| Formula | Space group | Case | Functional | Remark | Result | experimental value |
|---|---|---|---|---|---|---|
| MgHfAu$_2$ | Fm$\bar{3}$m, #225 | - | optB88-vdW | - | atomic volume 18.6 A^3/atom | - |
| Mg$_2$Y$_3$Zn | P$\bar{3}$m1, #164 | - | DFT-HSE06 | - | second-order elastic constant C$_{33}$ 111.7 GPa; second-order elastic constant C$_{44}$ 28.16 GPa; ν$_{VRH}$ 0.222; longitudinal acoustic velocity (polycrystalline average) 4.764 km s⁻¹; speed of sound (shear waves, polycrystal) 2.848 km s⁻¹; Debye temperature (elastic) 316.2 K | - |
| C54 titanium disilicide | Fddd, #70 | (010) plane strained biaxially by +2%, remaining dimensions unchanged | DFT (LDA) | - | electronic DOS in a window of about ±0.2 eV centered on the Fermi energy 0.381 states/eV per atom; energy difference ΔE with respect to the unstrained lattice 15.23 meV/atom; mean in-plane stress σ$_∥$ (positive = tensile) 8.664 GPa | - |
| ordered Hg$_{0.2}$Zn$_{0.8}$Te | I$\bar{4}$, #82 | - | PET-OMAD-S (machine-learned potential) | - | E$_f$ -0.35 eV atom⁻¹ | - |
| Rb$_2$Na$_2$SeTe | P4mm, #99 | - | PET-OMat-S (machine-learned potential) | - | second-order elastic constant C$_{44}$ 8.92 GPa; ν$_{VRH}$ 0.265; longitudinal acoustic velocity (polycrystalline average) 2.964 km s⁻¹; speed of sound (shear waves, polycrystal) 1.677 km s⁻¹; Debye temperature (elastic) 169.3 K | - |
| Cu3Sn | P63/mmc | +1% biaxial strain in the (0001) plane | PET-OMAD-S (machine-learned potential) | without LO-TO splitting | maximum zone-center phonon frequency (no LO-TO splitting) 217 cm-1 | - |
| Cd$_8$S$_2$Te$_5$Se | P1, #1 | - | HISS | - | theoretical band-gap energy 1.95 eV | - |
| potassium metatantalate (KTaO$_3$) | R$\bar{3}$, #148 | - | DFT-r2SCAN | doubtful: two programs disagree under PBEsol | static dielectric constant ε$_0$ 9.8 | KTaO3 (Pm-3m): static permittivity = 238 (single crystal, 297 K, at 3 GHz) |
| CaAg$_2$SiS$_3$Se | P1, #1 | - | rev-vdW-DF2 | - | conduction-band effective mass 0.24 m_e | - |
| RbKLi$_2$Se$_2$ | P4mm, #99 | - | PBEsol on HSE06 bands + spin-orbit coupling | - | electron mobility (directional average, 300 K) 77.23 cm2/V·s; basal-plane component of the electron mobility tensor at room temperature 77.92 cm2/V·s; electron mobility along the c axis at room temperature 75.85 cm2/V·s | - |
| Zn$_2$Hg$_2$SeTe$_3$ | P3m1, #156 | (10$\bar{1}$0) biaxial strain, ε = -0.8% | DFT-HSE06 | - | atomic volume 30.4 A^3/atom | - |
| ZrTi$_2$SnS$_8$ | P2/m, #10 | (001) biaxial strain, ε = -0.75% | r2SCAN+D3(BJ) | - | theoretical minimum direct energy gap 0.638 eV | - |
| SiSeS | P2$_1$, #4 | - | DFT (LDA) | doubtful: it includes the strain energy of another functional's geometry | E$_f$ -0.55 eV atom⁻¹ | - |
| MgHg$_5$ZnTe$_7$ | R3m, #160 | - | PBEsol+D3 | doubtful: it includes the strain energy of another functional's geometry | E$_f$ -0.15 eV atom⁻¹ | - |
| Ag$_2$CdSnS$_4$ | Pm, #6 | under uniaxial strain of +1.5% in the [100] direction | DFT-r2SCAN | without LO-TO splitting | maximum zone-center phonon frequency (no LO-TO splitting) 351 cm-1 | - |
| GaAl$_2$N$_3$ | I$\bar{4}$m2, #119 | (001) biaxial strain, ε = -2% | HSE06@PBE | - | theoretical band-gap energy 4.40 eV | GaAl2N3 (alloy, P63mc): band gap = 4.87 eV (film, optical transmittance and reflectance) |
| V3GaO8 | Cm | - | r2SCAN+D3(BJ) | - | maximum atom-resolved spin moment 0.769 μ_B | - |
| Ta$_2$Ge | I4/mmm, #139 | - | DFT-PBEsol | - | E$_f$ -0.21 eV atom⁻¹ | - |
| B$_5$As$_2$P$_3$ | R3m, #160 | - | DFT-PBEsol | - | m$_h$* (harmonic average over directions) 0.275 m_e; VRH shear modulus G 147.5 GPa; Young's modulus E in the Hill approximation 337.1 GPa; second-order elastic constant C$_{11}$ 367.2 GPa; second-order elastic constant C$_{12}$ 60.75 GPa | - |
| AlGaSi2O6 | P31m | - | DFT-PBEsol | - | longitudinal acoustic velocity (polycrystalline average) 8.177 km s⁻¹; speed of sound (shear waves, polycrystal) 4.501 km s⁻¹; Debye temperature (elastic) 662.9 K | - |
| AgCuMgSnTe$_4$ | I$\bar{4}$, #82 | under uniaxial strain of -2% in the [001] direction | DFT-r2SCAN | - | theoretical minimum direct energy gap 0.369 eV | - |
| LiKO | R3m | - | PBEsol+D3(BJ) | doubtful: it includes the strain energy of another functional's geometry | E$_f$ -1.45 eV atom⁻¹ | - |
| Sc2Ga3AlN6 | Cmmm | - | DD-PBE0 | - | theoretical band-gap energy 1.45 eV | - |
| TiP-type molybdenum monocarbide | - | pressurized to 4 GPa | HISS | - | wavenumber of the lowest-lying optical phonon at the Brillouin zone centre (negative if imaginary) 163.3 cm-1 | - |